DFT results

NiSn intermetallic (C2/m), (510) surface, nonmagnetic calculation; r2SCAN; surface energy per unit area: 1.10 J m⁻²
Mo₃Ir intermetallic (Pm3̄n); r2SCAN; volume per atom: 15.3 Å^3/atom
AcSn₃ intermetallic (R3̄m); r2SCAN; total magnetic moment per atom: 0.00 μB per atom
GdCu₈Cd₃GaGe₃Te₄Se₁₂ (Pm); r2SCAN+rVV10; volume per atom: 24.1 Å^3/atom
AgRh2F7 (Imma), (110) surface; r2SCAN (remark: may be polar); surface energy per unit area: 0.73 J m⁻²
MoAlSi (molybdenum aluminum silicide) (Fdd2); r2SCAN; heat of formation: -0.40 eV atom⁻¹
K₂Ba₃Sb₃ (potassium barium antimonide) (P6₃/mcm); HSE06; calculated Eg: 0.00 eV
Co₄AgSb₁₂ (cobalt silver antimonide) (Im3̄); LDA; incompressibility: 105 GPa
Nb₆I₁₃F (Aea2), (010) surface, slab: large; the study of adsorption in HSE06+D4 (starting from r2SCAN+rVV10's structures); CO adsorption energy (HSE06+D4): -0.88 eV
Zr3Ti2Si3 (Fmm2); r2SCAN; shear modulus: 76 GPa; modulus of elasticity: 191 GPa
Ca₂FeNbO₆ (calcium iron niobium oxide) (P2₁/c); r2SCAN+U; maximum local moment m_max: 4.01 Bohr magnetons; saturation magnetization: 0.00 T; energy change from FM to the most stable non-FM ordering: -21 meV per magnetic atom
Co2NiGe3 (Pnma); r2SCAN; shear modulus: 84 GPa; modulus of elasticity: 212 GPa
Na₂LiTi₃C₃ (sodium lithium titanium carbide) (Cmcm), nonmagnetic calculation; r2SCAN; heat of formation: 0.19 eV atom⁻¹
SiS (Cmcm); HSE06; calculated direct gap Eg^dir: 0.86 eV
Mg₂PI (P3̄m1), start: r²SCAN; GW (G0W0@r2SCAN); calculated Eg: 3.79 eV
orthorhombic KCaF₃ (Pnma); r2SCAN+U, scaled to measurement; r²SCAN+U emission energy Eem of Mn²⁺: 2.14 eV
Zr₃Os₃SiP₂ (P6̄2m); r2SCAN; total magnetic moment per atom: 0.00 μB per atom
MgS (magnesium sulfide) (P4); r2SCAN; volume per atom: 18.1 Å^3/atom [measured: MgS (Fm-3m): volume = 17.61 Å³/atom (diffraction)]
CaNi₄O₈ (calcium nickel oxide) (R3̄m); r2SCAN+U; total magnetic moment per atom: 0.00 μB per atom
HfZr₂N₄ (hafnium zirconium nitride) (I4̄2d); r2SCAN; incompressibility: 202 GPa
Ta₂W₂As (tantalum tungsten arsenide) (Imm2); r2SCAN; incompressibility: 234 GPa
ordered Rb₀.₂₅Na₀.₂₅Li₁.₅Si₂O₅ (C2/m); r2SCAN+rVV10; volume per atom: 12.5 Å^3/atom
FeNi₁₅Cu₄ intermetallic (P2₁/m); r2SCAN; incompressibility: 202 GPa
NiIrSi4 (I41/amd); r2SCAN; ρ: 7.14 g/cc; energy relative to the most stable decomposition products: -4 meV per atom; cohesive energy Ec: 5.55 eV atom⁻¹; density of states at the Fermi energy: 0.19 per eV per atom